Calculated properties

rhombohedral In6Cu7 in R-3m, (10-11) face, 8.9 Å slab
functional: HSE06
density of states N(E) averaged over approximately E_F ± 0.2 eV: 0.243 states/eV per atom

orthorhombic TaGa2SbO8 in Cmmm, neutral vacancy on the Ga sublattice, 24 atoms/cell
functional: GW (G0W0@r²SCAN)
remark: doubtful
calculated widest band gap in the vicinity of the Fermi level: 1.396 eV

monoclinic Pb4S3 in C2/m
functional: LDA
density of states N(E) averaged over approximately E_F ± 0.4 eV: 0.333 states/eV per atom

Sc10Ag8SnSi in I4/mmm
functional: r²SCAN+SOC
remark: doubtful: it includes the strain energy of another functional's geometry
E_f: -0.34 eV per atom

orthorhombic Zn2MgO3 in C222_1, (1 1 0) face, 8.6 Å slab
functional: SOGGA
remark: doubtful: it includes the strain energy of another functional's geometry
E_surf: 1.76 J/m²

MnAl in Pmma, (100) surface, 14.9 Å film
functional: PBEsol
density of states N(E) averaged over approximately E_F ± 0.2 eV: 0.712 states/eV per atom
spin polarisation of the electronic states near the Fermi level: -37.55 %
largest on-site spin moment: 2.751 Bohr magnetons

CdAl4SbAs2PSe in Pm
functional: r²SCAN+D3(BJ)
remark: doubtful: it includes the strain energy of another functional's geometry
excess enthalpy over a mechanical mixture of Pm CdAl4SbAs3Se and Pm CdAl4SbP3Se: -0.608 meV atom⁻¹

cubic SnPtMg in F-43m, neutral vacancy on the Pt sublattice, 24 atoms/cell
functional: PBEsol
density of states N(E) averaged over approximately E_F ± 0.4 eV: 0.432 states/eV per atom

orthorhombic Cu2GeS3 in Fdd2
functional: HSE06
calculated minimum direct energy gap: 1.124 eV
expt.: Cu2GeS3 (Cc): band gap 1.59 eV (exciton photoluminescence)

tetragonal Zn3AuCa in I4mm, (1 0 0) face, 6.1 Å slab
functional: HSE03
calculated VBM–CBM gap: 0.00 eV

orthorhombic AgAu2Y3Cd2Mg in Amm2
functional: r²SCAN
ρ: 8.291 g/cc
mean nearest-neighbour distance: 2.879 angstrom
unit cell dimension a: 3.976 angstrom
b-axis lattice constant: 13.39 angstrom
lattice parameter c: 7.655 angstrom
average distance between Mg and its 12 nearest neighbours: 3.196 angstrom

orthorhombic ZnAl2Ir6Nb3Ca3 in F222
functional: r²SCAN-L
remark: doubtful: it includes the strain energy of another functional's geometry
E_f: -0.63 eV per atom

Li2NiIn in F-43m, (110) surface, 6.5 Å film
functional: PBEsol
E_surf: 1.03 J/m²

tetragonal Au4Fe in I4/mmm
functional: HISS
total magnetic moment per atom: 0.69 μ_B/atom
expt.: Au4Fe (alloy, Fm-3m): saturation moment per atom 0.52 μB (saturation magnetisation at 5 K)

tetragonal AlCu2Sc3 in P4/mmm, neutral Al antisite on the Sc site (8-fold site), 24-atom cell, μ_i = μ_i(pure element)
functional: r²SCAN-L
remark: doubtful: it includes the strain energy of another functional's geometry
defect formation enthalpy ΔH_f: 0.15 eV

MoPt4 in I4/m
functional: PBEsol
E_f: -0.29 eV per atom